crystal & symmetry & case & functional & remark & result & observed \\
\hline
SrNbSe3 & Pm-3m & - & HSE06 & - & density of states within about 0.2 eV of the Fermi level 0.271 states/eV per atom & - \\
Nb3In & Pm-3n & +0.75% uniaxial strain along [110] & PET-OMat-S (machine-learned potential) & - & volume 19.0 Å³ per atom & unstrained Nb3In (Pm-3n): volume 18.64 Å³/atom (diffraction) \\
MoFeCa$_{2}$O$_{6}$ & P4/mmm, #123 & on the lattice of Sr2FeMoO6 & r2SCAN & doubtful & net moment 0.40 μB per atom & MoFeCa2O6 (P21/c): net moment 0.36 μB/atom (give or take 0.1, with Fe on 4% of the Mo sites, at 5 K, by SQUID magnetometry, on a polycrystal) \\
Cr$_{5}$Al$_{2}$CN$_{2}$ & R$\bar{3}$m & - & MACE-MPA-0 (machine-learned potential) & not the ground state & elastic constant C44 106.3 GPa; Poisson's ratio (Hill average) 0.246; longitudinal speed of sound in a polycrystal 7.285 km/s; transverse speed of sound in a polycrystal 4.226 km/s; elastic Debye temperature 639.0 K & - \\
PbGe$_{3}$ & P$\bar{4}$m2 & - & BLYP & - & density of states within about 0.2 eV of the Fermi level 0.195 states/eV per atom; mean Fermi velocity 5.809 10⁵ m/s & - \\
Si2SnGe & C2/m & - & BLYP & doubtful: a label or description may not fit the structure that was computed & energy of formation 0.71 eV per atom & - \\
NbTiCo$_{10}$ & R$\bar{3}$ & - & SevenNet-l3i5 (machine-learned potential) & - & shear modulus (Hill average) 51.62 GPa; Young's modulus (Hill average) 139.5 GPa; elastic constant C11 225.2 GPa; elastic constant C12 155.8 GPa; elastic constant C13 88.52 GPa; elastic constant C33 292.4 GPa & - \\
SrLaFeSnO$_{6}$ & Pc & - & PBEsol+DMFT & not the ground state & largest lasting moment of a d shell in the paramagnet 4.698 μB; largest instantaneous moment of a d shell 4.726 μB & - \\